{"formula": "SnSiO₄", "sg": "Cmmm", "xc": "evGW@r²SCAN", "calculated band gap [eV]": 5.4}
{"formula": "KCuCl2", "sg": "R-3m", "case": "+2% biaxial strain in the (0001) plane, other dimensions held", "xc": "DFT-HSE06", "calculated band gap [eV]": 4.7}
{"formula": "zircon-type YVO₄", "xc": "evGW@r²SCAN", "calculated band gap [eV]": 6.2, "experimental value": "band gap 3.5 eV (host of activated phosphor)"}
{"formula": "SrCaAl", "sg": "P4/nmm", "xc": "DFT-HSE06", "calculated band gap [eV]": 0.0}
{"formula": "Al₂BPAs₂", "sg": "P3m1", "case": "at 9 GPa", "xc": "rev-vdW-DF2", "calculated band gap [eV]": 0.5}
{"formula": "Ag3Zn", "sg": "P63/mmc", "xc": "DFT-HSE06", "calculated band gap [eV]": 0.0}
{"formula": "2H-YCuO₂", "case": "at 10 GPa", "xc": "DFT-HSE06", "calculated band gap [eV]": 4.2, "experimental value": "YCuO2 (phase not stated) at ambient pressure: optical gap 3.5 eV"}
{"formula": "Hg₅SSeTe₃", "sg": "R3m", "xc": "DFT-r2SCAN", "calculated band gap [eV]": 0.0}
{"formula": "3R-TaSe2", "sg": "R3m", "case": "at 6 GPa", "xc": "HSE06+D3(BJ)", "calculated band gap [eV]": 0.0, "experimental value": "TaSe2 (R3m) at ambient pressure: band gap 0 eV (a metal, no gap)"}
{"formula": "PtZnSi", "sg": "F-43m", "xc": "r²SCAN+rVV10", "calculated band gap [eV]": 0.0}
{"formula": "ZrReS₂Te₂", "sg": "P3m1", "xc": "r²SCAN+rVV10", "calculated band gap [eV]": 0.0}
{"formula": "Al₂In₂PAs₃", "sg": "C2/m", "case": "+3.6% biaxial strain in the (001) plane", "xc": "DFT (LDA)", "calculated band gap [eV]": 0.0}
{"formula": "HfZr₂TaN₄", "sg": "P3m1", "xc": "DFT-PBEsol", "calculated band gap [eV]": 0.0}
{"formula": "WC-type NbN", "sg": "P-6m2", "case": "+4.5% shear strain between [11-20] and [1-100]", "xc": "DFT-HSE06", "calculated band gap [eV]": 0.0, "experimental value": "unstrained NbN (δ, cubic, Fm-3m): band gap 0 eV (a metal, no gap)"}
{"formula": "AgLiCdO₂", "sg": "C2/m", "case": "on the lattice of NaLiCdO2", "xc": "DFT-r2SCAN", "calculated band gap [eV]": 0.5}
{"formula": "Pd5Hg", "sg": "C2/m", "xc": "HISS", "calculated band gap [eV]": 0.0}
{"formula": "Ca₂BiBr", "sg": "R-3m", "xc": "MN15", "calculated band gap [eV]": 1.8}
{"formula": "rock-salt GaTe", "case": "+1.5% biaxial strain in the (001) plane", "xc": "optB88-vdW", "calculated band gap [eV]": 0.0, "experimental value": "unstrained GaTe (C2/m): band gap 1.69 eV"}
{"formula": "Ag₁₀SiGe", "sg": "Imm2", "xc": "DFT-PBEsol", "calculated band gap [eV]": 0.0}
{"formula": "tetragonal PbTiO₃", "sg": "P4mm", "case": "+4.5% shear strain between [110] and [001]", "xc": "N12-SX", "calculated band gap [eV]": 3.3}
{"formula": "SrCdBiF", "sg": "P4/nmm", "case": "+2% uniaxial strain along [110], other dimensions held", "xc": "DSH", "calculated band gap [eV]": 1.0}
{"formula": "RbLaIn₂I₆", "sg": "R3", "xc": "TASK", "calculated band gap [eV]": 2.8}
{"formula": "ScGa4AlN6", "sg": "P3m1", "xc": "DFT-PBEsol", "calculated band gap [eV]": 2.0}
{"formula": "Y2Se2Te", "sg": "Immm", "xc": "HSE12", "calculated band gap [eV]": 2.5}
{"formula": "CsRbCa₂Bi₂", "sg": "P4mm", "xc": "RS-DDH", "calculated band gap [eV]": 1.6}
{"formula": "Ba2Ag5BiSe3S3", "sg": "Cm", "xc": "DFT-HSE06", "calculated band gap [eV]": 1.8}
{"formula": "ZrNbRe₂", "sg": "P4/mmm", "case": "+2.25% shear strain between [100] and [001]", "xc": "DFT-PBEsol", "calculated band gap [eV]": 0.0}
{"formula": "SrZn₂GeSi", "sg": "Fmm2", "xc": "DFT-HSE06", "calculated band gap [eV]": 0.0}
{"formula": "SrAgCuGe2", "sg": "I-4m2", "xc": "DFT-HSE06", "calculated band gap [eV]": 0.0}
{"formula": "ZrSn₃S₇Se", "sg": "R3m", "case": "on the lattice of TiSn3S7Se", "xc": "DFT-HSE06", "calculated band gap [eV]": 1.3}
{"formula": "Cs₂AcLaS₃O", "sg": "Pm", "xc": "DFT-PBEsol", "calculated band gap [eV]": 2.3}
{"formula": "GaAl₂As₃", "sg": "C222₁", "case": "on the lattice of GaAl2P3", "xc": "DFT-HSE06", "calculated band gap [eV]": 1.9}